Simulation summary

Within MS-PBEl, AlCoCu (space group Imma) is found to have a density of states within about 0.2 eV of the Fermi energy of 0.369 states/eV per atom, a DOS spin polarization near E_F of 22.38 % and a maximum atom-resolved spin moment of 1.143 μB.
Cu2ZnSnS4 (space group Ama2) was studied in PET-MAD-S 1.6 (machine-learned potential), where its relative energy vs. I4̄ ordering equals 90.21 meV per atom.
CrNi5C2N2 (space group Cm) (at 3 GPa) was studied in PBEsol, where its cell volume per atom equals 8 A^3/atom.
C₃Cl₃N₃ (space group C2/c) was studied in r²SCAN+D3(BJ), where its electron effective mass m* equals 2.16 m_e.
Within HSE06, Ag₂AsCs₄P (space group Amm2) is found to have a formation energy from the elements of -0.4 eV per atom.
C₃H₃N₇S₃ (space group P1̄) (pressure: 1.5 GPa) was studied in HSE06+D3, where its a-axis lattice constant equals 5.042 Å, its unit-cell parameter b equals 9.112 Å, its unit-cell edge length c equals 9.867 Å, its density ρ equals 1.899 g cm⁻³, its average distance from each atom to its closest neighbor equals 1.291 Å and its shortest H–neighbor distance in the first coordination shell equals 1.030 Å.
Within PBEsol, CoIn3 (space group P42/mnm) (+2.25% uniaxial strain along [110]) is found to have a cell volume per atom of 20 A^3/atom. As measured, unstrained CoIn3 (P42/mnm) has a volume of 20.68 Å³/atom (diffraction).
Within PET-OMat-S (machine-learned potential), BiIn₂Se (space group R3̄m) is found to have a cell volume per atom of 29 A^3/atom.
Within r2SCAN, CdHg₂Te₄Zn (space group R3m) is found to have a formation energy from the elements of -0.2 eV per atom.
MgTe₄Y₂ (space group R3̄m) was studied in rev-vdW-DF2, where its bulk modulus equals 30 GPa.
C₄Nb₂WZr (space group C2/m) was studied in r2SCAN, where its calculated bandgap equals 0.0 eV.
Within LDA, CH₇P₇O₄ (space group Pc) (remark: doubtful) is found to have a hole eff. mass (directional harmonic avg.) of 1.469 m_e.
Ge₂Ru (space group Cmce) was studied in HSE06, where its cell volume per atom equals 16 A^3/atom.
Within SevenNet-0+D3(BJ) (machine-learned potential), CoH₆RbZn (space group P312) (remark: doubtful: it relaxed to a cell whose proportions differ from the given one's by over 8%) is found to have a cell volume per atom of 10 A^3/atom.
Within LDA, In₃MnSr (space group Pm3̄m) (+1% strain applied along the [001] axis) is found to have a cell volume per atom of 25 A^3/atom.
Within PBEsol, HgLiNaTe₂ (space group I4̄m2) (remark: without LO-TO splitting) is found to have a maximum zone-center phonon frequency (no LO-TO splitting) of 276 cm-1.
CdHfMg₂ (space group P4/mmm) was studied in PET-MAD-S 1.6 (machine-learned potential), where its bulk modulus equals 67 GPa.
K2SrPbSn2O7 (space group P3) was studied in LDA, where its cell volume per atom equals 19 A^3/atom.
Within r2SCAN, AgBiZn (space group C2/m) (biaxial ε_∥ = -1.2%, (010) plane) is found to have a maximum first-shell Bi–neighbour separation r_max of 3.751 Å and an ε_⊥ (normal to the (010) plane) of 1.002 %.
Within r2SCAN, PbPd₂Sn₃ (space group Pn3̄m) is found to have a density ρ of 9.125 g cm⁻³, an average distance from each atom to its closest neighbor of 2.841 Å, an a-axis lattice constant of 6.561 Å and a mean distance between the palladium site and the 8 closest atoms of 2.841 Å.
C₂PdTb (space group Amm2) (lattice fixed to that of TbNiC₂) was studied in HSE06, where its density of states within about 0.2 eV of the Fermi energy equals 0.171 states/eV per atom, its DOS spin polarization near E_F equals 2.81 % and its maximum atom-resolved spin moment equals 5.992 μB.
Within LAK, LuO₈ScTa₂ (space group P2) (biaxial ε_∥ = +0.75%, (100) plane) is found to have a calculated smallest direct gap of 4.804 eV.
Within LAK, BiNaS₂ (space group Cmmm) is found to have a hole eff. mass (directional harmonic avg.) of 0.973 m_e.
Within PET-MAD-S 1.6 (machine-learned potential), ordered Hf₀.₂₅Ti₀.₇₅C (space group Pmmm) is found to have a formation energy from the elements of -0.1 eV per atom.
Within mBEEF, CaIn₂Sb (space group P4/mmm) (pressure: 1.5 GPa) is found to have a density of states within about 0.2 eV of the Fermi energy of 0.443 states/eV per atom and a mean Fermi velocity ⟨v_F⟩ of 7.531 10⁵ m/s.
Within BEEF-vdW, Al2Co5Ni (space group I4/mmm) is found to have a total magnetic moment per atom of 0.8 Bohr magnetons per atom.
C₇H₅BrS₂ (space group P2₁) was studied in r²SCAN+D3(BJ), where its density ρ equals 1.938 g cm⁻³, its average distance from each atom to its closest neighbor equals 1.290 Å, its a-axis lattice constant equals 3.950 Å, its unit-cell parameter b equals 7.592 Å, its unit-cell edge length c equals 13.33 Å and its conventional-cell β equals 91.69 degrees.
CaCu3Si2 (space group C2/m) was studied in SevenNet-0 (machine-learned potential) (remark: without LO-TO splitting), where its maximum zone-center phonon frequency (no LO-TO splitting) equals 451 cm-1.
Within PBEsol, LuO₄Ta (space group Cmc2₁) (+2% strain applied along the [001] axis) is found to have a hole eff. mass (directional harmonic avg.) of 1.933 m_e, a strain energy of 3.167 meV per atom and a uniaxial normal stress (compression negative) of 4.151 GPa.
Li2CoCrO4 (space group C2/m) (+0.5% uniaxial strain along [001]) was studied in PBEsol, where its maximum first-shell O–neighbour separation r_max equals 2.162 Å and its mean ε_trans equals -0.126 %.
Cl₄GaLi (space group I4̄) (pressure: 1 GPa) was studied in HSE06, where its calculated bandgap equals 6.3 eV.
Within PET-OMat-S (machine-learned potential), CdCoCsH₆ (space group P312) is found to have a minimum optical phonon frequency ω_min at the Γ point (imaginary modes negative) of 35.19 cm-1.